First-principles data

CdZnSSe (R3m), (11-20) surface, 6.0 Å film by DFT-PBEsol -> electron affinity 3.96 eV
zinc-blende Si0.5Ge0.5, (110) face, d_slab = 4.0 Å, hydrogen termination by RPBE -> electron affinity 2.81 eV
ScCuS2 (P3m1, #156), (11-20) face, film 3.8 angstroms in thickness by DFT-PBE -> electron affinity 3.73 eV
ordered Cd0.2Zn0.8Te (I-4m2, #119), (100) face, film 6.6 angstroms in thickness by DFT-PBE -> electron affinity 3.60 eV
HfSSe, sheet by DFT-HSE06 -> electron affinity 4.90 eV
ZrO2, slab cut parallel to the (100) plane, around 10 Å in thickness by HSE06@PBE -> electron affinity 3.08 eV
SiSSe (P3m1, #156), 2D sheet, layer count 1 by HSE03 (remark: doubtful) -> electron affinity 4.80 eV
orthorhombic GeSe, 2D sheet, number of layers: 3 by optB88-vdW -> electron affinity 3.86 eV; vs measured: GeSe (Pnma): electron affinity 4.27 eV (ionisation energy less the band gap)
Cs2SeBr6 (Fm-3m, #225), (111) face, film 18.5 angstroms in thickness by DFT-r2SCAN -> electron affinity 4.25 eV
wurtzite AlN (P63mc, #186), (10-10) face, film 8.1 angstroms in thickness by DFT (LDA) -> electron affinity 3.42 eV; vs measured: AlN (P63mc): electron affinity 1.9 eV
1T-HfSe2, 2D sheet, number of layers: 2 by HSE06@PBE -> electron affinity 4.69 eV
ZrSn3S8 (C2/m, #12), 2D sheet, layer count 1 by PBE0@PBE -> electron affinity 5.12 eV
MoSSe (Cm, #8), 2D sheet, number of layers: 2 by HSE06@PBE (remark: doubtful) -> electron affinity 3.49 eV
BeZn2S2Te (Imm2, #44), (010) face, film 5.9 angstroms in thickness by HSE06@PBE -> electron affinity 3.64 eV
AlVO4 (I-4m2, #119), (100) face, film 5.5 angstroms in thickness by DFT (LDA) -> electron affinity 6.95 eV
ordered AlP0.25As0.5Sb0.25 (R3m, #160), (11-20) face, film 8.1 angstroms in thickness by HSEsol -> electron affinity 4.14 eV
PbBr2 (P63mc), sheet, 2 layers by DFT (LDA) -> electron affinity 4.49 eV
GeH (P-3m1), sheet, 2 layers by DFT (LDA) -> electron affinity 3.90 eV
wurtzite MgO, (11-20) face, film 9.9 angstroms in thickness by rev-vdW-DF2 -> electron affinity 2.81 eV; vs measured: MgO (Fm-3m): electron affinity 1 eV
diamond cubic Si (Fd-3m, #227), (111) face, d_slab = 15.8 Å, hydrogen termination by HSEsol -> electron affinity 3.66 eV
Hg3S2Se (Cm, #8), (010) face, film 19.0 angstroms in thickness by PBE+D3 -> electron affinity 5.28 eV
β-Si3N4 (P63/m), (0001) surface, 5.9 Å film by DFT-r2SCAN -> electron affinity 3.57 eV; vs measured: Si3N4 (amorphous): electron affinity 2.1 eV
HfSnO4 (P21/m, #11), (010) face, film 5.2 angstroms in thickness by RPBE -> electron affinity 3.78 eV
B2NP (R3m), (11-20) surface, 5.8 Å film by DFT-PBEsol -> electron affinity 4.28 eV